Calculated properties

With r2SCAN+rVV10, we obtain for Pt2S3Se (P3m1) a theoretical smallest direct gap of 0.919 eV.
With PBE, we obtain for EuSrHfSnO6 (F-43m, #216) a volume of 14 Å³ per atom.
Calculations on Pt2In3Al (Cmmm, #65) (biaxial ε_∥ = -1.5%, (001) plane) with PET-MAD-S 1.6 (machine-learned potential) yield an energy relative to the unstrained cell of 3.383 meV/atom and a mean in-plane stress, positive in tension of -1.840 GPa.
With PBEsol, we obtain for Mn3Cd3O8 (C2/m, #12) (uniaxially strained by +0.75% along [010]) a volume of 12 Å³ per atom.
Calculations on Ru2PtNi (Pmmm, #47) with LDA (remark: doubtful: it includes the strain energy of another functional's geometry) yield a formation energy of 0.1 eV per atom.
Calculations on CaBe2As2 (P-3m1) (-1% uniaxial strain along [0001]) with PBEsol (remark: without LO-TO splitting) yield a highest zone-center phonon frequency of 475 cm⁻¹.
With PBE, we obtain for Zn4GeSi3N8 (P-4, #81) a volume of 11 Å³ per atom.
With MACE-MPA-0 (machine-learned potential), we obtain for NiO (R-3m) a bulk modulus of 199 GPa. Experimentally, NiO (R-3m) has a bulk modulus of 173.7 GPa (298 K, Voigt-Reuss-Hill average of measured pseudocubic elastic constants).
Calculations on CaCdSb (P-62m, #189) with revPBE (remark: doubtful: it includes the strain energy of another functional's geometry) yield a formation energy of -0.5 eV per atom.
With MACE-MPA-0 (machine-learned potential), we obtain for MgZn3O4 (P3m1, #156) (biaxial ε_∥ = -0.5%, (11-20) plane) a volume of 12 Å³ per atom.
With LDA, we obtain for Ag2CuSn (P21/m, #11) (under biaxial strain of +4.5% in the (100) plane, other dimensions fixed) a density of states at the Fermi level of 0.276 states/eV per atom, an energy relative to the unstrained cell of 45.34 meV/atom and a mean in-plane stress, positive in tension of 8.871 GPa.
With WC, we obtain for CoNiAl (P3m1, #156) a net magnetic moment of 0.4 μB per atom.
With GFN1-xTB (tight binding), we obtain for 3R-molybdenum disulfide (uniaxially strained by +2.4% along [11-20]) (remark: doubtful: it relaxed to a cell whose proportions differ from the given one's by over 8%; without LO-TO splitting) a highest zone-center phonon frequency of 398 cm⁻¹. In experiments on unstrained MoS2 (P63/mmc), the highest zone-centre phonon is 470 cm⁻¹ (300 K, infrared reflectivity).
With MACE-MPA-0 (machine-learned potential), we obtain for WNbCSi (R3m, #160) (under biaxial strain of +3.6% in the (0001) plane, other dimensions fixed) an energy relative to the unstrained cell of 36.10 meV/atom and a mean in-plane stress, positive in tension of 10.85 GPa.
With r²SCAN, we obtain for a 2D form of cadmium bromide (ε_biax = +0.75% in plane) an electron affinity of 3.7 eV.
With PBE, we obtain for ScAl3N4 (Pm-3m, #221) (uniaxially strained by +3% along [110]) an energy relative to the unstrained cell of 11.10 meV/atom and a uniaxial stress, positive in tension of 12.27 GPa.
With SCAN, we obtain for CsPb2Cl5 (I4/mcm, #140) a theoretical smallest direct gap of 4.309 eV.
Calculations on WMoO6 (P4mm, #99) with r²SCAN (remark: doubtful) yield a mean electron effective mass of 0.24 electron masses.
With PBE+D3(BJ), we obtain for cubic cesium lead fluoride (under biaxial strain of +1.5% in the (001) plane, other dimensions fixed) a theoretical smallest direct gap of 2.877 eV.
Calculations on LaY2TiO6 (P3m1) with r²SCAN yield a density of states within about 0.2 eV of the Fermi level of 0.226 states/eV per atom, a spin polarisation near the Fermi level of 100 % and a largest spin moment on one atom of 0.709 μB.
Calculations on titanium dioxide (P42/nmc, #137) with PBEsol yield a volume of 10 Å³ per atom. In the lab, TiO2 (P42/mnm) shows a volume of 10.39 Å³/atom (diffraction).
With GW (G₀W₀@PBE), we obtain for wurtzite AlSb (P63mc) a theoretical band gap of 1.6 eV. In experiments on AlSb (sphalerite, F-43m), the band gap is 1.6 eV (298 K).
With PBE, we obtain for CuNbO3 (R-3c) (-3% uniaxial strain along [11-20], other dimensions held) (remark: doubtful) a mean electron effective mass of 0.51 electron masses.
Calculations on Fe6PtNi (P4/mmm, #123) (-1.5% axial strain along [100] at fixed cross-section) with PBEsol yield a density of states within about 0.2 eV of the Fermi level of 1.029 states/eV per atom, a spin polarisation near the Fermi level of -50.50 %, a largest spin moment on one atom of 2.662 μB, an energy relative to the unstrained cell of 2.660 meV/atom and a uniaxial stress, positive in tension of -4.576 GPa.